Calculated properties

AgCu2In (F-43m); rev-vdW-DF2; near-Fermi-level density of states (DOS, window half-width ≈ 0.2 eV) 0.273 states/eV per atom; average Fermi velocity 12.78 10⁵ m/s
BiO<sub>3</sub>Ru (R3c), +3% (0001) biaxial strain; DFT (r2SCAN); near-Fermi-level density of states (DOS, window half-width ≈ 0.2 eV) 0.598 states/eV per atom
AlSc (Fd-3m); DFT-PBEsol (remark: doubtful); near-Fermi-level density of states (DOS, window half-width ≈ 0.2 eV) 1.246 states/eV per atom
cubic perovskite potassium lead tribromide; revPBE+D3(BJ); Poisson's ratio ν<sub>H</sub> in the Hill approximation 0.318
NbMoV2O8 (Pmmm); DFT-PBE; near-Fermi-level density of states (DOS, window half-width ≈ 0.4 eV) 0.510 states/eV per atom; spin polarization ratio near the Fermi energy 61.85 %; largest local spin magnetic moment μ<sub>spin</sub> 1.531 μ_B
PdPt (Imm2), in the NiPt lattice; DFT-PBEsol; mean nearest-neighbour (NN) spacing 2.605 Å; average Pd-site bond length (12 nearest neighbors) 2.628 Å
Br<sub>2</sub>MoN<sub>2</sub>Nb (P-6m2); DFT-PBE; near-Fermi-level density of states (DOS, window half-width ≈ 0.2 eV) 0.524 states/eV per atom
GeBi3SbS7 (P3m1); DFT-PBE; electron band mass 0.23 mₑ
CdNiCl4 (C2/m), -1.2% uniaxial strain along [010]; LDA+U; magnetization M 0.33 Bohr magnetons per atom
ScNbO<sub>4</sub> (scandium niobate) (Cmmm); hybrid DFT (HSE06); calculated E<sub>g</sub> 3.56 eV [measured: ScNbO4 (monoclinic wolframite-type, P2/c): band gap = 4.8 eV (powder, UV-vis diffuse reflectance)]
AsBGaSb (Pmm2), uniaxial [100] strain of +3%, laterally clamped; r2SCAN+D4 (remark: doubtful); near-Fermi-level density of states (DOS, window half-width ≈ 0.2 eV) 0.036 states/eV per atom
NbO<sub>6</sub>ScSr<sub>2</sub> (I4/m), ε_[100] = -1.5%, uniaxial; LAK; V/N 13.3 Å³/atom
CrB-type strontium monosilicide; DFT-PBE (remark: doubtful); average Fermi velocity 3.589 10⁵ m/s
Mo<sub>3</sub>NbTa (Cm), ε_[010] = +1%, uniaxial; rev-vdW-DF2; near-Fermi-level density of states (DOS, window half-width ≈ 0.2 eV) 0.547 states/eV per atom; strain energy 1.731 meV per atom; uniaxial stress (+ tensile, − compressive) 3.254 GPa
Ta<sub>6</sub>Ti (R-3), +2.25% (0001) biaxial strain; DFT-PBEsol; unit-cell edge length a 12.54 Å; c-axis length 2.755 Å; D<sub>calc</sub> 15.06 g/cm³; mean nearest-neighbour (NN) spacing 2.755 Å; d<sub>min</sub>(Ta–first shell) 2.755 Å; longest Ta–X distance (X = first-shell neighbor) 2.903 Å
CdHgS2 (P-4m2), +6.75% shear strain between [110] and [001]; CHGNet 0.3.0+D3(BJ) (machine-learned potential); strain energy 4.260 meV per atom; shear stress 0.697 GPa
ordered Mg<sub>0.75</sub>Zn<sub>0.25</sub>O (Imm2); DFT-PBE; formation energy per atom -2.37 eV per atom
Ta2O5 (Pmmn), -1.2% biaxial strain in the (001) plane; DFT-PBEsol; unit-cell edge length a 3.799 Å; lattice parameter b 12.86 Å; c-axis length 3.895 Å; D<sub>calc</sub> 7.713 g/cm³; mean nearest-neighbour (NN) spacing 1.894 Å; d<sub>min</sub>(Ta–first shell) 1.858 Å [measured: unstrained Ta2O5 (β, orthorhombic): density = 8.18 g/cm³]
CrNbSe<sub>4</sub>, 2D slab; DFT-PBE; work function φ 5.17 eV
Au<sub>3</sub>PtSn<sub>4</sub> (P2/m); PET-OMAD-S (machine-learned potential); lowest zone-center optical phonon frequency (negative if imaginary) 41.23 cm^-1
BaGe<sub>3</sub>O<sub>9</sub>Sr<sub>2</sub> (P4/mmm), in the BaSr<sub>2</sub>Sn<sub>3</sub>O<sub>9</sub> lattice; DFT (r2SCAN); near-Fermi-level density of states (DOS, window half-width ≈ 0.4 eV) 0.302 states/eV per atom
ordered W<sub>0.5</sub>Mo<sub>0.5</sub>S<sub>0.75</sub>Te<sub>1.25</sub> (Pm), -3.6% (001) biaxial strain; rev-vdW-DF2; mean biaxial stress (tension positive) -8.037 GPa
Sb4Se3Te3 (Pmn21); PBE+D3 (remark: doubtful: the k-points may have missed a band edge, or a crossing of bands); electron band mass 0.17 mₑ
In2PAs (P-4m2); DFT (LDA) (remark: without LO-TO splitting); ω<sub>max</sub>(Γ) 304 cm^-1
Ba4ZrO6 (R-3c); SevenNet-l3i5 (machine-learned potential); V/N 19.1 Å³/atom
GaTe (gallium telluride), 2D slab, under an in-plane biaxial strain of +0.5%; DFT-PBEsol; CBM depth below vacuum 3.57 eV
Cd3MgZnSeTe4 (C222); PET-OMat-S (machine-learned potential); formation energy per atom -0.57 eV per atom
ZnGa<sub>2</sub>S<sub>4</sub> (zinc thiogallate) (P-42m); DFT-PBEsol; unit-cell edge length a 5.154 Å; c-axis length 5.318 Å; D<sub>calc</sub> 3.915 g/cm³ [measured: ZnGa2S4 (I-4): density = 3.7 g/cm³]
InO<sub>3</sub>Sc (P6<sub>3</sub>/mmc), under an applied pressure of 4.5 GPa; PET-OMat-S (machine-learned potential); V/N 13.0 Å³/atom
CrN<sub>3</sub>Ti<sub>2</sub> (C2/m); DFT (r2SCAN) (remark: doubtful: it includes the strain energy of another functional's geometry); formation energy per atom -1.52 eV per atom
FeSi-type manganese monosilicide, +1% biaxial strain in (001), no Poisson relaxation; DFT-PBE; near-Fermi-level density of states (DOS, window half-width ≈ 0.2 eV) 0.610 states/eV per atom; spin polarization ratio near the Fermi energy -56.51 %; largest local spin magnetic moment μ<sub>spin</sub> 1.038 μ_B; mean biaxial stress (tension positive) 4.831 GPa [measured: unstrained MnSi (cubic B20, P213): ordered moment = 0.4 μB (for Mn, 0 K)]
Sn3Pb3C4Ge2 (P3m1), at 4.5 GPa; rev-vdW-DF2; unit-cell edge length a 3.821 Å; c-axis length 19.44 Å; D<sub>calc</sub> 7.911 g/cm³; mean nearest-neighbour (NN) spacing 2.274 Å; d<sub>min</sub>(Ge–first shell) 2.527 Å; longest Ge–X distance (X = first-shell neighbor) 2.712 Å